Calculated properties

NaMnO2 (P-1) (+1% uniaxial strain along [001]) was studied in GGA-PBE, where its a equals 2.850 Å, its length of lattice vector b equals 3.254 Å, its unit-cell edge length c equals 5.631 Å, its density equals 4.032 g cm⁻³, its avg. NN distance r<sub>NN</sub> equals 2.033 Å and its shortest O–neighbor distance in the first coordination shell equals 1.919 Å. In the lab, unstrained NaMnO2 (β, Pmmn) shows a density of 4.2 g/cm³. Within DFT-LDA, Ge3 P8 Si3 (Pm) is found to have a formation energy from the elements of 0.16 eV atom⁻¹. Al1 B2 Ga1 N4 (Amm2) was studied in GGA-PBEsol, where its a equals 2.805 Å, its length of lattice vector b equals 5.604 Å, its unit-cell edge length c equals 8.353 Å, its density equals 4.409 g cm⁻³, its avg. NN distance r<sub>NN</sub> equals 1.692 Å and its shortest Ga–neighbor distance in the first coordination shell equals 1.885 Å. Within AM05, Hf2 N6 Ta1 Zr3 (P3m1) (-4.5% equibiaxial strain in (0001)) is found to have a calculated bandgap energy of 0.00 eV. Within r2SCAN meta-GGA, Co7 Cu1 (P4/mmm) is found to have a magnetization M of 1.58 μB per atom. Al1 As1 In1 Sb1 (Pmm2) was studied in GGA-PBE, where its density equals 4.737 g cm⁻³, its avg. NN distance r<sub>NN</sub> equals 2.617 Å, its a equals 4.349 Å, its length of lattice vector b equals 4.399 Å, its unit-cell edge length c equals 6.202 Å and its average of the 4 shortest interatomic distances from the In site equals 2.755 Å. Within RPBE, Fe2CuNi5 (Pmmm) is found to have a mean density of states in a window of roughly ±0.2 eV centred on E<sub>F</sub> of 0.724 states/eV per atom, a spin polarisation in the vicinity of the Fermi level of -51.82 % and a max. atomic spin moment m<sub>s</sub> of 2.948 μ_B. Within GGA-PBE, Mn5Cu4As4 (C2/m) is found to have an a of 13.87 Å, a length of lattice vector b of 3.724 Å, a unit-cell edge length c of 9.902 Å and an angle β between the conventional lattice vectors a and c of 134.3 deg. Within GGA-PBEsol, Mo1 O9 W2 (Cmmm) is found to have a G<sub>VRH</sub> of 113.1 GPa, a Hill-averaged Young's modulus of 280.6 GPa, a Poisson's ratio (Hill) of 0.241, a polycrystalline longitudinal elastic wave velocity v<sub>l</sub> of 7.690 km s⁻¹ and a transverse acoustic velocity v<sub>T</sub> in polycrystalline form of 4.494 km s⁻¹. Ge1 O8 Si2 Sn1 (Cmm2) (-0.8% equibiaxial strain in (100)) was studied in GGA-PBEsol, where its V/N equals 9.1 Å³/atom. Within GGA-PBEsol, tantalum monoarsenide (I4<sub>1</sub>md) is found to have a Hill-averaged Young's modulus of 251.3 GPa, an elastic stiffness constant C<sub>11</sub> of 310.3 GPa, an elastic stiffness constant C<sub>12</sub> of 166.9 GPa, an elastic stiffness constant C<sub>13</sub> of 132.4 GPa and an elastic stiffness constant C<sub>33</sub> of 255.1 GPa. Within vdW-DF-cx, PbS (Fm-3m) (on the lattice of PbSe) is found to have a K<sub>0</sub> of 37 GPa. Experimentally, unstrained PbS (rocksalt (B1), Fm-3m) has a bulk modulus of 62.8 GPa. Si3 Sn1 (P-4m2) (+5.4% [100]/[001] shear strain) was studied in MS2, where its strain-induced change in total energy equals 13.36 meV atom⁻¹ and its tangential stress equals 3.396 GPa. chalcopyrite MgSiN2 (I-42d) (-3.6% biaxial strain in the (001) plane) was studied in DFT-LDA (remark: without LO-TO splitting), where its highest Γ-point phonon frequency equals 895 cm^-1. In experiments on unstrained MgSiN2 (wurtzite-derived orthorhombic, Pna21), the highest zone-centre phonon is 1026 cm⁻¹ (powder, Raman). CsCl-type caesium iodide (-2.4% equibiaxial strain in (110)) was studied in GGA-PBE, where its V/N equals 49.4 Å³/atom. Measurements on unstrained CsI (Pm-3m) find a volume of 47.62 Å³/atom (diffraction). A sheet of Ge2MoCrTe6 (+2% uniaxial strain in its plane, at right angles to a shortest lattice vector, other dimensions held) was studied in HSE06 hybrid DFT, where its magnetization M equals 0.60 μB per atom.